PBE+D3(BJ) gives SnVTe4 in P2/m a density of 6.832 g/cm³, a mean distance to the nearest neighbour of 2.734 Å, a lattice constant a of 6.023 Å, a lattice constant b of 3.743 Å, a lattice constant c of 7.360 Å and a β of the conventional cell of 95.05 °.
PET-MAD-S 1.6 (machine-learned potential) predicts that NbTiB2 in P4/mmm has a formation energy of -0.53 eV/atom.
PBE predicts that K2Sn2Si2O7 in P-3m1 has a formation energy of -2.22 eV/atom.
EAM (force field) gives ordered W0.5Mo0.5 in Cmme ((010)-plane biaxial strain: +2%) a lowest optical phonon at the zone centre (negative if imaginary) of 92.81 cm⁻¹.
PBEsol gives Cd4HgS5 in Imm2 (+3% biaxial strain in the (001) plane) a volume of 25.1 Å³/atom.
PET-OMAD-S (machine-learned potential) gives Ga3NPAs in P3m1 a bulk modulus of 88 GPa.
MACE-MPA-0+D3(BJ) (machine-learned potential) gives marcasite-type RuP2 in Pnnm a lowest optical phonon at the zone centre (negative if imaginary) of 152.4 cm⁻¹.
r²SCAN predicts that HgPb3Se4 in R-3m has a volume of 27.9 Å³/atom.
r²SCAN gives HfCrAgS4 in P2/m (uniaxially strained by +1.6% along [100]) a net magnetic moment of 0.43 μB/atom.
PW91 predicts that SnSi9 in I-4m2 has a volume of 22.1 Å³/atom.
PBE+D3(BJ) gives B2NP in P-6m2 (external pressure of 3 GPa) a hole mass (harmonic mean over directions) of 0.091 m_e.
LDA predicts that Al5CuMoW in P4/mmm ((001)-plane biaxial strain: -1.6%) (remark: doubtful) has a density of states within about 0.2 eV of the Fermi level of 0.119 states/eV per atom.
rigid-ion Morse (force field) predicts that MgZn2O3 in P3m1 (-3% biaxial strain in the (0001) plane, other dimensions held) has a lowest optical phonon at the zone centre (negative if imaginary) of 48.44 cm⁻¹.
MACE-MPA-0 (machine-learned potential) predicts that Si2N2O in Cmc21 (-3% biaxial strain in the (001) plane) has a volume of 11.5 Å³/atom. Experiment gives unstrained Si2N2O (Cmc21) a volume of 11.76 Å³/atom (diffraction).
PBE gives ordered Si0.5Ge0.5 in P1 (external pressure of 2.5 GPa) a volume of 19.2 Å³/atom.
PET-OMat-S (machine-learned potential) predicts that WInAl5O12 in P1 ((001)-plane biaxial strain: +1%) has a volume of 10.0 Å³/atom.
SevenNet-l3i5 (machine-learned potential) predicts that SbRuO3 in R3c has a volume of 12.8 Å³/atom.
GFN1-xTB (tight binding) predicts that wurtzite InN (uniaxially strained by -1.5% along [0001]) has a lowest optical phonon at the zone centre (negative if imaginary) of 66.81 cm⁻¹.
LDA gives FeSrCO2 in P4/mmm a density of states within about 0.2 eV of the Fermi level of 0.395 states/eV per atom, a spin polarisation near the Fermi level of -3.98 % and a largest spin moment on one atom of 1.754 μB.
CHGNet 0.3.0 (machine-learned potential) predicts that ordered Sn0.5Ge0.5O2 in Cmmm (uniaxially strained by +1.5% along [100]) has an energy relative to the unstrained cell of 2.193 meV/atom and a uniaxial stress, positive in tension of 4.063 GPa.
PET-OMat-S (machine-learned potential) predicts that ordered MgS0.875Se0.125 in P3m1 has a volume of 23.6 Å³/atom.
WC predicts that MnNbP2 in P-3m1 (at 1.5 GPa) has a density of states within about 0.2 eV of the Fermi level of 0.563 states/eV per atom, a mean Fermi velocity of 3.151 10⁵ m/s, a spin polarisation near the Fermi level of -12.31 % and a largest spin moment on one atom of 2.029 μB.
AM05 gives GeBi2Sb2Te7 in P3m1 ((0001)-plane biaxial strain: -2.4%) a calculated band gap of 0.21 eV.
PBE predicts that Li3Te4TaO12 in P1 ((001)-plane biaxial strain: -2.25%) has a lattice constant a of 5.546 Å, a lattice constant b of 6.426 Å, a lattice constant c of 8.103 Å, a density of 5.277 g/cm³, a mean distance to the nearest neighbour of 1.916 Å and a shortest distance from Li to its first shell of neighbours of 1.893 Å.
PBE predicts that SnSiO4 in Cmmm has a volume of 10.2 Å³/atom.
LDA gives Ga12Th in Fm-3m a density of states within about 0.4 eV of the Fermi level of 0.407 states/eV per atom.
PBEsol predicts that antiperovskite Li3OCl ((111) biaxial strain, ε_∥ = +2.25%, ε_⊥ = 0) has a mean distance to the nearest neighbour of 2.107 Å, a shortest distance from O to its first shell of neighbours of 1.950 Å and a longest distance from O to its first shell of neighbours of 1.950 Å.
LDA+U gives KLaHf2O6 in Fm-3m a mean electron effective mass of 2.61 m_e.
PBEsol predicts that cubic spinel Al2ZnS4 has a volume of 17.7 Å³/atom. In the lab, it shows a volume of 17.88 Å³/atom (diffraction).
PET-OMat-S (machine-learned potential) predicts that TaNb4C2N3 in P-6m2 has an elastic constant C44 of 145.3 GPa.
r²SCAN predicts that a 2D sheet of YF has a work function of 2.81 eV.
LDA predicts that Ni3Pt3Mn2 in P4mm (remark: doubtful: it includes the strain energy of another functional's geometry) has a formation energy of -0.10 eV/atom.